* Si2CGe (P3m1): r²SCAN (remark: doubtful: it includes the strain energy of another functional's geometry) formation energy 0.3 eV/atom
* zirconium germanate (P4/mmm): r²SCAN (remark: without LO-TO splitting) highest zone-center phonon frequency 708 cm-1; vs experiment: ZrGeO4 (I41/a): highest zone-centre phonon = 802 cm⁻¹ (powder, Raman spectroscopy)